Crystal; Symmetry; expt.; Functional; Remark; Magnetic moment per atom [Bohr magnetons per atom]
BaLaTi2N4; P4mm; -; DFT-r2SCAN; -; 0.0
Hf3TaWSi3N; P-31m; -; DFT-PBEsol; -; 0.0
Tc3RuO; P-3m1; -; DFT-r2SCAN; -; 0.0
CsMgP; P4/nmm; -; DFT-r2SCAN; -; 0.0
Zr3Se2; I4/mmm; -; r²SCAN+rVV10; -; 0.0
CsRbTe2; Pmc21; -; r²SCAN+rVV10; -; 0.0
Pd2Cu10AuZn3Sb2; I4/mmm; -; DFT-r2SCAN; -; 0.0
Pr2Co3Ge5; Ibam; saturation moment per atom 0.366 μB (single crystal, along c, 1.8 K, magnetization up to 7 T); DFT-r2SCAN; "4f moments left out; the magnetic order is undecided"; 0.1
Ba3Nb2O8; R-3; -; DFT-r2SCAN; -; 0.0
CsNi6Pd9S2; P-3; -; DFT-r2SCAN; the magnetic order is undecided; 0.4
TiTeO5; P21/c; -; r²SCAN+rVV10; -; 0.0
La2MnNbO6; P21/c; -; DFT-r2SCAN; -; 0.4
Bi2Se3 (dibismuth triselenide); P-3c1; -; vdW-DF3-opt2; -; 0.0
Sr4Mg2WTeO12; P-1; -; r²SCAN+rVV10; -; 0.0
HfTi5Cr6C9; Cm; -; DFT-r2SCAN; -; 0.0
Nd2HfN3; P-3m1; -; DFT-r2SCAN; 4f moments left out; 0.0
Ca5LaCu16Al7; I4mm; -; BEEF-vdW; -; 0.0
Ba2SnWO6; P21/c; -; DFT-r2SCAN; -; 0.0
Ni3W7O20; C2/m; -; DFT-r2SCAN; -; 0.0
Zr4In2C3; P-3m1; -; r²SCAN+rVV10; the magnetic order is undecided; 0.0
Hf2Rh2SnTe; P-4m2; -; DFT-r2SCAN; -; 0.0
La2TaO5(OH); P21; -; DFT-HSE06; -; 0.0
Li3Zr16Zn29; R32; -; DFT-r2SCAN; -; 0.4
PtAlSn; F-43m; -; DFT-PBEsol; -; 0.0
NaLa2Lu3; P-3m1; -; DFT-r2SCAN; -; 0.0
TiNb4Se8; P63/mmc; -; r²SCAN+rVV10; -; 0.0
AcGaN2; P4/nmm; -; DFT-r2SCAN; -; 0.0
Ta9S; P4/nmm; -; r²SCAN+D4; -; 0.0
Hg2Ga2S5; C2; -; DFT-r2SCAN; -; 0.0
(As4SeS2)(As4S3)2; Cm; -; r²SCAN+rVV10; -; 0.0
V8GeSi9As6; Cm; -; DFT-r2SCAN; -; 0.0
KSnSiP2; C2/m; -; r²SCAN+rVV10; -; 0.0